Computed values

Pr4CoIr3O14 (R-3m), no spin | r²SCAN+U | bulk modulus B_0: 200 GPa
orthorhombic Mo3B (Cmcm, orthorhombic) | DFT-r2SCAN | bulk modulus B_0: 287 GPa
cubic Ga3Gd (Pm-3m, cubic) | DFT-r2SCAN | bulk modulus B_0: 72 GPa
trigonal Mg2BaN2 (P-3m1, trigonal) | DFT-r2SCAN | bulk modulus B_0: 92 GPa
trigonal trimagnesium diantimonide | DFT-r2SCAN | bulk modulus B_0: 46 GPa [experiment: bulk modulus = 38 GPa (trigonal CaAl2Si2-type, 300 K, equation of state fit to powder XRD)]
monoclinic Bi2Au3K2Cs (C2/m, monoclinic) | r²SCAN+rVV10 | bulk modulus B_0: 18 GPa
monoclinic ThCN (C2/m, monoclinic) | DFT-r2SCAN | bulk modulus B_0: 107 GPa
TiNbSn (P63/mmc) | DFT-r2SCAN | bulk modulus B_0: 140 GPa
orthorhombic AlCr3B2 (Pmmm, orthorhombic) | DFT-r2SCAN | bulk modulus B_0: 189 GPa
rhombohedral zirconium sulfocarbide (R-3m, rhombohedral) | DFT-r2SCAN | bulk modulus B_0: 172 GPa [experiment: Zr2CS (P63/mmc): bulk modulus = 186 GPa (powder, 295 K, synchrotron XRD in a diamond anvil cell to 46 GPa)]
tetragonal Ni2Mn2N (P4/mmm, tetragonal) | DFT-r2SCAN | bulk modulus B_0: 176 GPa
InAlTe3 (Cm) | DFT-r2SCAN | bulk modulus B_0: 15 GPa
Zr2Pd3ZnIn2 (P-4m2) | DFT-r2SCAN | bulk modulus B_0: 138 GPa
orthorhombic potassium triniobate (Cmcm, orthorhombic) | r²SCAN+rVV10 | bulk modulus B_0: 73 GPa
rhombohedral Ga5Ni2 (R-3m, rhombohedral), without spin polarization | DFT-r2SCAN | bulk modulus B_0: 92 GPa
cubic TlSc3 (Pm-3m, cubic) | DFT-r2SCAN | bulk modulus B_0: 66 GPa
Na2GeS3 (Cmc21) | r²SCAN+rVV10 | bulk modulus B_0: 31 GPa
rhombohedral ScMgCuS3 (R3m, rhombohedral) | r²SCAN+rVV10 | bulk modulus B_0: 84 GPa
wurtzite indium monoantimonide | r²SCAN+rVV10 | bulk modulus B_0: 46 GPa [experiment: InSb (phase not stated): bulk modulus = 46.9 GPa (298 K, cubic, from single-crystal elastic constants)]
CsSi2O3N (Imma) | r²SCAN+rVV10 | bulk modulus B_0: 88 GPa
orthorhombic palladium(IV) fluoride (Cmmm, orthorhombic) | r²SCAN+rVV10 | bulk modulus B_0: 49 GPa
L12 Ag3Mg | DFT-r2SCAN | bulk modulus B_0: 88 GPa
orthorhombic CoReSi (Ama2, orthorhombic) | DFT-r2SCAN | bulk modulus B_0: 311 GPa
cubic HfRaO3 (Pm-3m, cubic) | DFT-r2SCAN | bulk modulus B_0: 168 GPa